| formula | symmetry | system | method | remark | result | measured |
|---|---|---|---|---|---|---|
| Th2O2SeS | #99 | - | r2SCAN | - | static ε_r 25.3 | - |
| Ti2CoNiSi8 | #65 | Mn_Ti, 1 in every 4 substituted | r2SCAN | doubtful | total spin magnetic moment of the cell 1.705 μB; largest single-site spin moment (m_max) 2.728 μB | - |
| Al3AsSb2 | #44 | (010) slab, 12.7 Å thick layer | PBEsol | - | surface formation energy 0.63 J/m^2 | - |
| Cr2NCl | P3m1 | (11-20) surface, 4.7 Å film | PBEsol | doubtful | electron work function 4.46 eV | - |
| Cd2AsBr | #156 | (11-20) slab, 9.0 Å thick layer | PBEsol | - | E_vac − E_CBM 4.36 eV | - |
| aluminium trichloride | #12 | - | PBE+D3(BJ) | - | hole effective mass m_h* harmonically averaged over directions 1.538 m_e | - |
| In4GaSb3As2 | #8 | - | LDA | - | enthalpy of mixing ΔH_mix from the Imm2 end members In4GaSb5 and In4GaAs5 9.947 meV per atom | - |
| ordered InSe0.5S0.5 | #160 | - | r2SCAN+D3(BJ) | - | hole effective mass m_h* harmonically averaged over directions 0.282 m_e | - |
| orthorhombic calcium difluoride | - | V_F[0] (3-fold site), 24-atom supercell | PW91 | - | total spin magnetic moment of the cell 1 μB; largest single-site spin moment (m_max) 0.202 μB | - |
| vacancy-ordered double perovskite caesium hexachloroplumbate(IV) | - | (110) slab, 7.7 Å thick layer | PBE+D3(BJ) | - | E_vac − E_CBM 5.57 eV | - |
| Y2Sc3N5 | #166 | Y_i[0], 30 atoms per supercell, pure elements as reference | PET-OMat-S+D3(BJ) (machine-learned potential) | - | E_form 7.76 eV | - |
| ordered W0.75Mo0.25S2 | #44 | - | r2SCAN | doubtful: it includes the strain energy of another functional's geometry | ΔE_f -0.94 eV per atom | - |
| ZnCd2Ga2GeO8 | #8 | - | SevenNet-0 (machine-learned potential) | - | ΔE_f -1.50 eV per atom | - |
| AuIn4 | #68 | - | PBE | - | ΔE_f -0.12 eV per atom | - |
| Ag2S | Cmcm | (010) surface, 13.9 Å film | PBEsol | - | surface formation energy 0.24 J/m^2 | - |
| hexagonal gallium mononitride | - | (10-10) slab, 5.5 Å thick layer | HSE06@PBE | - | E_vac − E_CBM 3.47 eV | electron affinity = 4.06 eV ((10-10) face, scanning tunnelling spectroscopy in vacuum) |